Calculated properties

Compound	Space group	Method	Result	observed
triclinic IrSe₂Te	P1	DFT-HSE06	computed least direct gap 1.33 eV; computed band gap with spin-orbit coupling 0.34 eV; computed least direct gap with spin-orbit coupling 1.24 eV	-
trigonal Br₆CaNaNp	P-31c	r2SCAN+rVV10	computed least direct gap 1.98 eV; computed band gap with spin-orbit coupling 1.83 eV	-
monoclinic F₅LaZn	C2/c	DFT-HSE06	computed least direct gap 7.57 eV; computed band gap with spin-orbit coupling 7.55 eV	-
monoclinic F₁₀SrTi₂	C2/c	DFT-HSE06	computed least direct gap 6.14 eV; computed band gap with spin-orbit coupling 6.10 eV	-
tetragonal Cl₅K₂MoO	I4mm	DFT-HSE06	computed least direct gap 3.04 eV	-
triclinic FMnP	P-1	DFT-HSE06	computed least direct gap 1.15 eV	-
monazite-type LaAsO4	P21/c	DFT-HSE06	computed least direct gap 6.47 eV; computed band gap with spin-orbit coupling 6.35 eV	-
monoclinic Co₂Cr₃Mn₃O₁₆	Cm	DFT-HSE06	computed least direct gap 0.46 eV	-
triclinic C₁₈H₂₀CdN₆O₈	P-1	DFT-HSE06	computed least direct gap 4.07 eV; computed band gap with spin-orbit coupling 4.03 eV	-
V2O3	P21/c	DFT-HSE06	computed least direct gap 2.38 eV	V2O3 (C2/c): band gap 0.6 eV (at an unstated temperature)
beta-Na2S2	P63/mmc	DFT-HSE06	computed least direct gap 2.34 eV; computed band gap with spin-orbit coupling 2.31 eV	-
monoclinic C₁₁H₁₁F₃O₄	C2	DFT-HSE06	computed least direct gap 4.97 eV; computed band gap with spin-orbit coupling 4.97 eV	-
monoclinic Ca₃Mo₂O₁₄Si₄	C2/c	DFT-HSE06	computed least direct gap 3.20 eV	-
Tl2SeS4	C2/m	DFT-HSE06	computed least direct gap 1.44 eV; computed band gap with spin-orbit coupling 0.84 eV; computed least direct gap with spin-orbit coupling 1.37 eV	-
monoclinic C₈H₁₄ClNO	P2₁	DFT-HSE06	computed least direct gap 5.06 eV; computed band gap with spin-orbit coupling 5.06 eV	-
Co3Mn3Sn2O16	Cm	DFT-HSE06	computed least direct gap 2.74 eV; computed band gap with spin-orbit coupling 2.69 eV	-
monoclinic O₆WY₂	P2/c	DFT-HSE06	computed least direct gap 4.89 eV; computed band gap with spin-orbit coupling 4.81 eV; computed least direct gap with spin-orbit coupling 4.81 eV	-
Li2Fe2Mo3O12	Pbcn	DFT-HSE06	computed least direct gap 2.70 eV	-
monoclinic CuGdKO₃	C2/m	DFT-HSE06	computed least direct gap 3.56 eV	-
rhombohedral Au₃Na₂P₂Rb	R-3m	DFT-HSE06	computed least direct gap 1.08 eV; computed band gap with spin-orbit coupling 0.69 eV; computed least direct gap with spin-orbit coupling 0.83 eV	-
TlAgMgCl6	P-31c	r2SCAN+rVV10	computed least direct gap 1.43 eV; computed band gap with spin-orbit coupling 1.42 eV	-
orthorhombic ordered Mg₀.₇₅Cd₀.₂₅O	Cmmm	DFT-HSE06	computed least direct gap 4.24 eV; computed band gap with spin-orbit coupling 4.00 eV	-
triclinic C₃H₄N₉O₃Rb	P-1	DFT-HSE06	computed least direct gap 3.63 eV; computed band gap with spin-orbit coupling 3.63 eV	-
K2AsTe2	Pnma	DFT-HSE06	computed least direct gap 1.78 eV; computed band gap with spin-orbit coupling 1.59 eV; computed least direct gap with spin-orbit coupling 1.68 eV	-